Rh<sub>4</sub>CrMo<sub>3</sub> [I4/mmm] was studied in r2SCAN (remark: With all its spins parallel, the crystal lies 46 meV per spin above this order in r2SCAN, which is far more than in the model. So its spins don't follow the model, and none of these values can be relied on), where its AFM–PM transition temperature T<sub>N</sub> equals 356 K, its magnetic transition temperature from mean-field theory (MFT) equals 480 K, its Curie–Weiss temperature equals 349 K, its energy width of the spin-wave spectrum equals 160 meV and its fastest spin-wave speed equals 28 km s⁻¹.
Cu<sub>3</sub>SbSe<sub>3</sub> [Pnma] (on the r2SCAN structure) was studied in G₀W₀@r2SCAN, plus r2SCAN's shift by spin-orbit coupling, where its computed bandgap energy equals 1.27 eV. As measured, it has an optical gap of 0.95 eV (roughly, from a Tauc plot for an indirect gap, at room temperature, by optical absorption, on a powder).
Within LAK, Cu<sub>2</sub>Mg [Fd-3m] is found to have an incompressibility of 90 GPa. In the lab, Cu2Mg (Fd-3m) shows a bulk modulus of 87.99 GPa (298 K, adiabatic).
ZnO [P6<sub>3</sub>mc] was studied in r2SCAN, where its total Raman scattering efficiency equals 19 ×10⁻⁹ per cm per sr.
The 193Ir Mössbauer spectrum of FeNi4Ir [Cmmm] was studied in r2SCAN, where its quadrupolar splitting for Ir equals -0.50 mm/s, its V<sub>zz</sub> at the Ir nucleus equals -2.91 ×10²¹ V/m² and its quadrupole asymmetry parameter for iridium equals 0.87.
Within r2SCAN, Ba3Zn [P4/mmm] is found to have a ρλ along the worst axis of 126 ×10⁻¹⁶ Ω m².
Within HSE06+SOC, p-type transport in AlSr<sub>3</sub>Sb<sub>3</sub> [Cmce] is found to have a Seebeck coefficient (1e+21 cm⁻³ doping, 600 K) of 47 uV/K.
Within r2SCAN, Mn<sub>4</sub>TaSc [R3m] is found to have an incompressibility of 80 GPa.
P-type transport in PdO<sub>2</sub> [Pnnm] was studied in HSE06+SOC, where its Seebeck coefficient (1e+18 cm⁻³ doping, 900 K) equals 824 uV/K, its Seebeck coefficient (1e+19 cm⁻³ doping, 900 K) equals 678 uV/K, its Seebeck coefficient (1e+20 cm⁻³ doping, 900 K) equals 481 uV/K and its Seebeck coefficient (1e+21 cm⁻³ doping, 900 K) equals 293 uV/K.
the tetragonal CaO<sub>2</sub>(001)/orthorhombic Cd<sub>2</sub>GeAs<sub>4</sub>(001) heterojunction was studied in r2SCAN+rVV10 with HSE06 band edges, where its valence band discontinuity ΔE<sub>v</sub> (positive if higher in CaO<sub>2</sub>) equals -1.82 eV and its conduction band discontinuity ΔE<sub>c</sub> (positive if higher in CaO<sub>2</sub>) equals 2.46 eV.
Bi2Se3 on MoSe2 was studied in r2SCAN+rVV10 with HSE06 band edges, where its conduction band discontinuity ΔE<sub>c</sub> (positive if higher in Bi<sub>2</sub>Se<sub>3</sub>) equals -1.627 eV.
Cs2OsP2 [Ibam] was studied in r2SCAN+rVV10, where its V<sub>zz</sub> at the Os nucleus equals -6.30 ×10²¹ V/m² and its quadrupole asymmetry parameter for osmium equals 0.70.
Within r2SCAN, Mn<sub>2</sub>CuO<sub>6</sub> [P-31m] is found to have a Curie point T<sub>c</sub> of 277 K, a magnetic transition temperature from mean-field theory (MFT) of 339 K, a Curie–Weiss temperature of 339 K, an energy width of the spin-wave spectrum of 166 meV, a D<sub>sw</sub> of 440 meV Å² and an exchange stiffness of 6.3 pJ/m.
Within r2SCAN, Mg<sub>5</sub>B<sub>3</sub>O<sub>9</sub>F [Pnma] is found to have a dimensionless Fröhlich hole–phonon coupling constant of 7.12.
Within r2SCAN with HSE06 band edges, O on N's site in CaMg2N2 [P-3m1] (in the growth that favours it most) is found to have a formation energy (E<sub>F</sub> = E<sub>g</sub>/2) of 0.53 eV.
ZrTi2In4 [I4/mmm] was studied in r2SCAN+SOC, where its orbital moment of Ti for c-axis magnetisation equals -0.030 Bohr magnetons and its orbital moment μ<sub>L</sub> of Ti for spins parallel to the a axis equals -0.027 Bohr magnetons.